1. α-diplatinum silicide: DFT-r2SCAN volume 15.4 Å³/atom; vs observed: volume = 15.49 Å³/atom (diffraction)
2. Ga3Al2As5 (Imm2): DFT-r2SCAN density 4.65 g/cm³, energy above competing phases 2 meV/atom, cohesive energy 3.53 eV/atom
3. KTcO₅P (#15): DFT-r2SCAN net moment 0.00 μB/atom
4. CoMnBaP₂ (#123): DFT-r2SCAN energy of formation -0.94 eV/atom